We ran HSE03+SOC on Zr$_2$PSe$_2$ (space group #12) and found that its calculated bandgap is 0.00 eV.

When TiZrSnS$_6$ (space group #8) (-1.6% biaxial strain in the (001) plane) is calculated with HSE06+D3(BJ), the calculated bandgap is 0.94 eV.

When In2Te5 (space group I4/m) (-3% biaxial strain in the (001) plane) is calculated with HSE, the calculated bandgap is 1.40 eV.

When Heusler TiPd2Sn (space group Fm-3m) is calculated with HSE, the calculated bandgap is 0.00 eV.

When GePb$_2$Te$_3$ (space group #164) (at 4 GPa) is calculated with HSE, the calculated bandgap is 0.75 eV.

When Re$_4$S$_4$Te$_3$Se (space group #160) is calculated with HSE, the calculated bandgap is 0.46 eV.

We ran Hartree-Fock on Bi2OSe2 (space group Cmc21) and found that its calculated bandgap is 6.47 eV.

We ran HSE on CaTi$_2$N$_3$ (space group #71) and found that its calculated bandgap is 0.00 eV.

When LiCaAs (space group #194) (on the lattice of LiSrAs) is calculated with QSGW, the calculated bandgap is 2.24 eV.

We ran PBEsol+SOC on V$_2$TiReS$_8$ (space group #25) and found that its calculated bandgap is 0.00 eV.

When Rb$_2$NaInI$_4$ (space group #10) is calculated with HSEsol, the calculated bandgap is 3.30 eV.

When Ba$_3$CdN$_2$O (space group #123) is calculated with r²SCAN, the calculated bandgap is 0.60 eV.

We ran HSE on RbNaMgO2 (space group C2/c) (at 5 GPa) and found that its calculated bandgap is 4.71 eV.

When MgRh2NiC (space group P4/mmm) (-0.8% biaxial strain in the (110) plane) is calculated with HSE, the calculated bandgap is 0.00 eV.

We ran RS-DDH on Ag$_2$B$_2$TeS$_2$Se (space group #5) (+2.4% biaxial strain in the (001) plane) and found that its calculated bandgap is 1.97 eV.

When Sn$_2$GeSe$_3$ (space group #156) (+1.6% biaxial strain in the (11-20) plane) is calculated with GGA-PBEsol, the calculated bandgap is 0.00 eV.

When Cd$_2$Be$_3$S$_3$Se$_2$ (space group #44) is calculated with HSEsol, the calculated bandgap is 2.77 eV.

We ran HSEsol on lonsdaleite (C) and found that its calculated bandgap is 4.30 eV. Experiment gives C (diamond, Fd-3m) a band gap of 5.45 eV (undoped).

When MgTlO$_6$I (space group #149) is calculated with r²SCAN+rVV10, the calculated bandgap is 0.94 eV.

When CaSO$_4$ (space group #141) is calculated with DFT-LDA, the calculated bandgap is 6.17 eV.

When Sr2AsCl (space group R-3m) is calculated with r²SCANh, the calculated bandgap is 2.18 eV.

When SiP (space group P-3m1) is calculated with revM06, the calculated bandgap is 2.20 eV. Experiment gives SiP (Cmc21) a band gap of 1.71 eV.

We ran DD-r²SCANH on LaSc2Ga2N5 (space group R-3m) and found that its calculated bandgap is 1.19 eV.

We ran HSE on InAl2SbAs2 (space group Immm) and found that its calculated bandgap is 0.00 eV.